Computed values

tetragonal Ga1 Ge3 Pt4 Y2 (P$\bar{4}$m2) / r²SCAN / formation energy per atom -0.98 eV/atom
monoclinic Ba6 O1 S2 Se3 (C2/m) / r2SCAN+rVV10 / calculated minimum direct energy gap 2.30 eV
tetragonal Mn1 Rh5 S1 (P4/mmm) / r²SCAN / S quadrupolar coupling constant C$_Q$ (absolute value) 4.07 MHz / highest zero-field quadrupole resonance frequency of the S nuclei 2.04 MHz
Tl2HCl3 (P-1) / r2SCAN+rVV10 / number of electrons in occupied 6s states per Tl atom 1.9 / thallium 6s band centre (filled states only, valence band top at zero) -3.12 eV / number of electrons in occupied 6p states per Tl atom 0.7 / number of electrons in occupied 1s states per H atom 0.5 / hydrogen 1s band centre (filled states only, valence band top at zero) -6.13 eV / number of electrons in occupied 3p states per Cl atom 5.4
orthorhombic F6 Na2 Pu1 (Immm) / r2SCAN+U / abs(m$_{spin}$) on Pu (SOC) 3.39 μB
orthorhombic Au1 Ba1 Zn1 (Immm) / r²SCAN / ħω_p 4.19 eV / root-mean-square Fermi velocity 5.58 ×10⁵ m/s / λ × ρ$_0$ 17.6 ×10⁻¹⁶ Ω m² / plasma frequency along the direction where it is lowest 3.41 eV / largest principal plasma frequency 4.73 eV / best-axis ρλ 15.7 ×10⁻¹⁶ Ω m²
monoclinic Bi1 C2 Na1 O6 (C2/c) / r2SCAN shifted to the HSE06 gap + SOC / n(0) 1.86 / electronic dielectric constant 3.46 / n at 589 nm 1.91 / long-wavelength Δn 0.244 / birefringence value (Δn) at λ = 589 nm 0.266 / Abbe's number 25
monoclinic La6 P2 Se3 Te1 (C2/m) / r2SCAN+rVV10 / density of states at the Fermi level with spin-orbit coupling 0.39 per eV per atom
hexagonal Al1 Au1 C2 Hf4 (P$\bar{6}$m2) / r²SCAN / density of states at the Fermi level with spin-orbit coupling 0.57 per eV per atom
tetragonal As1 Se1 Si2 Ti2 (P4mm) / r²SCAN (remark: metallic, and in good metals electrons carry most of the heat) / Pugh ratio (K/G) 1.47 / longitudinal speed of sound 6.71 km/s / shear wave velocity 4.00 km/s / average acoustic velocity 4.43 km/s / Θ$_D$ 524 K / κ$_{min}$ 1.3 W m⁻¹ K⁻¹
monoclinic K3 Pm1 Sb2 Te6 (C2/m) / HSE (remark: 4f levels left out) / calculated bandgap energy 1.97 eV
tetragonal Gd1 La1 Tl6 (P4/mmm) / r²SCAN / number of electrons in occupied 4f states per Gd atom 7.0 / E$_F$-referenced center of mass of the occupied Gd 4f partial DOS -5.97 eV / number of electrons in occupied 6s states per Tl atom 1.4 / E$_F$-referenced center of mass of the occupied Tl 6s partial DOS -6.21 eV / number of electrons in occupied 6p states per Tl atom 1.7 / E$_F$-referenced center of mass of the occupied Tl 6p partial DOS -2.56 eV
BaZrGe3O9 (P-6c2) / r²SCAN / electron eff. mass (ab plane) 0.54 m₀ / effective electron mass in the c direction 0.44 m₀
orthorhombic As1 O6 V2 (P2$_1$2$_1$2$_1$) / r2SCAN+U / Pugh ratio (K/G) 1.75 / longitudinal speed of sound 6.97 km/s / shear wave velocity 3.97 km/s / average acoustic velocity 4.41 km/s / Θ$_D$ 589 K / κ$_{min}$ 1.7 W m⁻¹ K⁻¹
Ho2Ti2O7 (Fd-3m) / r²SCAN / incompressibility 210 GPa [lab value: bulk modulus = 193.5 GPa (single crystal, resonant ultrasound spectroscopy)]
tetragonal Al1 Mg1 Pd4 Sc2 (P4/mmm) / r²SCAN / nearest-neighbour Pd–Al distance 2.74 Å / nearest-neighbour Sc–Pd distance 2.74 Å / nearest-neighbour Mg–Pd distance 2.80 Å
tetragonal Bi1 Ga1 (P4/nmm) / r2SCAN+rVV10 / absorption cross section per unit volume of a small sphere in water from 400 to 700 nm 7.4 μm²/μm³ / absorption cross section per unit volume of a small sphere in water from 700 to 1350 nm 4.3 μm²/μm³
orthorhombic Pt1 Ru1 V1 W1 (Pmmm) / r²SCAN / ε″ (interband, 0.5 eV) 56 / ε″ (interband, 0.75 eV) 32 / ε″ (interband, 1 eV) 24 / ε″ (interband, 1.25 eV) 26 / ε″ (interband, 1.5 eV) 32 / ε″ (interband, 2 eV) 36
Ag2Zn6Ga3 (P-1) / r²SCAN / ρλ along the worst axis 15.8 ×10⁻¹⁶ Ω m²
Ba5Ru3O12 (Pnma), 99Ru Mössbauer spectrum / r²SCAN / average isomer shift relative to Ru metal -0.02 mm/s
AgSb4 (P21/c) / r2SCAN+rVV10 / ⟨V$_{Bader}$⟩(Ag) 21.6 Å^3 / ⟨V$_{Bader}$⟩(Sb) 31.3 Å^3
NdRh3Si2 (Imma) / r²SCAN (remark: metallic, and in good metals electrons carry most of the heat) / Pugh ratio (K/G) 1.82 / longitudinal speed of sound 6.02 km/s / shear wave velocity 3.39 km/s / average acoustic velocity 3.77 km/s / Θ$_D$ 444 K / κ$_{min}$ 1.1 W m⁻¹ K⁻¹
monoclinic C1 Co2 Ge2 La2 (C2/m) / r²SCAN / principal component of the electric field gradient at the lanthanum site -5.86 ×10²¹ V/m² / η of the EFG at La 0.98 / La quadrupolar coupling constant C$_Q$ (absolute value) 29.2 MHz / highest zero-field quadrupole resonance frequency of the La nuclei 5.61 MHz / principal component of the electric field gradient at the cobalt site 3.64 ×10²¹ V/m² / η of the EFG at Co 0.66
HfNb4Mo5 (P4/mmm) / r²SCAN / ⟨V$_{Bader}$⟩(Hf) 14.6 Å^3 / ⟨V$_{Bader}$⟩(Nb) 15.1 Å^3 / ⟨V$_{Bader}$⟩(Mo) 18.9 Å^3
tetragonal C1 Co2 Mn1 Zn1 (P4/mmm) / r²SCAN / average volume per atom 11.1 Å³/atom
YCrF7 (P21/c) / r2SCAN+U / nearest-neighbour Cr–F distance 1.80 Å / nearest-neighbour Y–F distance 2.16 Å
3R-AgScO$_2$ / r²SCAN / nearest-neighbour Ag–O distance 2.08 Å / nearest-neighbour Sc–O distance 2.11 Å
Ag2BrClF (C2/m) / r2SCAN+rVV10 / ħω_p 1.31 eV / root-mean-square Fermi velocity 2.17 ×10⁵ m/s / λ × ρ$_0$ 68.5 ×10⁻¹⁶ Ω m² / plasma frequency along the direction where it is lowest 0.68 eV / largest principal plasma frequency 1.90 eV / best-axis ρλ 36.6 ×10⁻¹⁶ Ω m²
orthorhombic Ag1 K2 Nb1 S4 (Fddd) / r2SCAN+rVV10 / effective hole mass parallel to a 0.88 m₀ / hole effective mass along the b axis 2.0 m₀ / hole effective mass along the c axis 3.3 m₀
monoclinic Se1 Te1 Ti1 (P2$_1$/m) / r2SCAN+rVV10 / number of electrons in occupied 4p states per Se atom 4.5 / E$_F$-referenced center of mass of the occupied Se 4p partial DOS -3.32 eV
lead-zinc melilite (Pb$_2$ZnSi$_2$O$_7$) / r²SCAN / ⟨V$_{Bader}$⟩(Pb) 22.0 Å^3 / ⟨V$_{Bader}$⟩(Zn) 10.6 Å^3 / ⟨V$_{Bader}$⟩(Si) 2.8 Å^3 / ⟨V$_{Bader}$⟩(O) 15.7 Å^3
NaNiPuSe3 (Cmcm) / r²SCAN / nearest-neighbour Ni–Se distance 2.39 Å / nearest-neighbour Pu–Se distance 2.84 Å / nearest-neighbour Na–Se distance 3.12 Å